Simulation summary

Task: estimate the MACE-MPA-0 (machine-learned potential) result for tetragonal CoFe3 (No. 123) ((001) biaxial strain, ε_∥ = +1.5%, ε_⊥ = 0).
Answer: strain energy per atom 7.929 meV/atom and average in-plane normal stress (+ tensile, − compressive) 6.971 GPa

Task: estimate the PBE result for YCd4BiO4 (P4/mmm).
Answer: Hill shear modulus 20.85 GPa, modulus of elasticity (Hill average) 56.85 GPa, C11 99.55 GPa, C12 81.12 GPa, C13 46.05 GPa and C33 89.63 GPa

Task: estimate the PBE result for In3GaP4 (Cm) (-0.5% biaxial strain in the (100) plane).
Answer: a-axis lattice constant 15.33 Å, cell parameter along the b axis 4.102 Å, unit-cell edge length c 7.113 Å, crystallographic density D_x 4.503 g/cc, average nearest-neighbour interatomic distance 2.479 Å and shortest bond length from In to its first coordination sphere 2.526 Å

As measured, GeO2 (P42/mnm) has a volume of 9.26 Å³/atom (diffraction).
Task: estimate the AM05 result for hexagonal germanium dioxide (GeO2) (No. 194).
Answer: volume 20.8 Å³/atom

Q: What does PBEsol give for cubic LaLi (No. 221)?
A: The C44 is 25.52 GPa and the Voigt-Reuss-Hill Poisson ratio ν_VRH is 0.296.

Task: estimate the GFN1-xTB (tight binding) result for orthorhombic AlB3N4 (No. 44) (remark: doubtful: it relaxed to a cell whose proportions differ from the given one's by over 8%).
Answer: calculated direct band gap 1.392 eV

Q: What does SevenNet-0 (machine-learned potential) give for orthorhombic Ta4NiAl11 (No. 21)?
A: The ΔH_f is -0.32 eV/atom.

Task: estimate the PW91 result for monoclinic ScGa3O6 (No. 8).
Answer: m_e* 0.29 m₀

Task: estimate the PBEsol result for cubic RePdAgIn (No. 216).
Answer: ΔH_f 0.52 eV/atom

Task: estimate the r²SCAN+D3(BJ) result for 2H-NbSe2 (P63/mmc) (-0.5% biaxial strain in the (0001) plane).
Answer: strain perpendicular to the (0001) plane 0.308 %

Task: estimate the r²SCAN result for triclinic Mg3CdGe2Si2N8 (No. 1).
Answer: calculated band gap E_g 2.94 eV

Q: What does RPBE give for hexagonal HfCrN2 (No. 187)?
A: The volume is 10.6 Å³/atom.

Q: What does PBE give for hexagonal SrPbP (No. 187)?
A: The ΔH_f is -0.45 eV/atom.

Task: estimate the PBEsol result for monoclinic WHf2SiO8 (No. 6).
Answer: ΔH_f -2.85 eV/atom

Task: estimate the LDA result for LaAsO4 (I41/amd) (at 12 GPa).
Answer: calculated band gap E_g 4.27 eV

Task: estimate the LDA result for tetragonal Sr2TiZrO6 (No. 99).
Answer: calculated band gap E_g 2.52 eV

Task: estimate the PBE result for LiGaC (P63/mmc).
Answer: volume 12.6 Å³/atom

Q: What does PET-MAD-S 1.6 (machine-learned potential) give for an atomically thin sheet of tungsten diselenide (WSe2) (cell parameters taken from PtSe2)?
A: The lowest Γ-point phonon frequency excluding acoustic modes (imaginary reported as negative) is 151.4 1/cm.

Task: estimate the PBEsol result for orthorhombic SnVH3 (No. 63).
Answer: electronic density of states near the Fermi level (within about 0.2 eV) 0.351 states/eV per atom, degree of spin polarisation around E_F 39.96 % and largest local magnetic moment (spin contribution) 1.799 μB

Task: estimate the PBE result for trigonal BaSr2Ti2SnO9 (No. 156) (ε_biax = +1% in the (11-20) plane).
Answer: volume 13.2 Å³/atom

Task: estimate the PBE result for Cs2AgBiBr6 (Fm-3m).
Answer: volume 37.8 Å³/atom

Q: What does HSE06@PBE give for Mo2S3Te (P3m1) (-3% biaxial strain in the (0001) plane)?
A: The calculated direct band gap is 1.657 eV.

When ZrO2 (monoclinic, P21/c) is measured, the smallest direct gap is 5.3 eV (electron energy loss spectroscopy).
Task: estimate the PBE result for fluorite zirconia.
Answer: calculated direct band gap 3.876 eV

Q: What does PET-OMat-S (machine-learned potential) give for HfZr3O8 (Pmm2) (+2% biaxial strain in the (100) plane)?
A: The strain energy per atom is 6.817 meV/atom and the average in-plane normal stress (+ tensile, − compressive) is 4.434 GPa.

Q: What does B3LYP give for tetragonal AsNbS4 (No. 82)?
A: The calculated direct band gap is 1.085 eV.

Task: estimate the PBE+D3(BJ) result for tetragonal LaOBiS2.
Answer: ΔH_f -1.89 eV/atom

Task: estimate the PET-MAD-S 1.6 (machine-learned potential) result for tetragonal Cr2MoO9 (No. 123) (at 5 GPa).
Answer: volume 12.0 Å³/atom

Task: estimate the PET-MAD-S 1.6 (machine-learned potential) result for TaNbCN (P3m1).
Answer: B_0 222 GPa

Q: What does PBEsol give for MgHgS2 (R3m) (+3% biaxial strain in the (0001) plane)?
A: The strain energy per atom is 13.19 meV/atom and the average in-plane normal stress (+ tensile, − compressive) is 2.947 GPa.

Task: estimate the PBEsol result for LaCrO3 (R-3c).
Answer: magnetic moment 0.00 μ_B/atom

Q: What does HSEsol give for a sheet of HfSSe (remark: doubtful)?
A: The conduction band minimum below the vacuum level is 4.83 eV.

Task: estimate the PBE result for B2 ScRu.
Answer: electronic density of states near the Fermi level (within about 0.2 eV) 0.933 states/eV per atom, average band velocity magnitude at E_F 5.163 10⁵ m/s, direction-averaged Drude plasma frequency 7.326 eV and mean ρ_0 × λ over crystal directions 6.432 10⁻¹⁶ Ω m²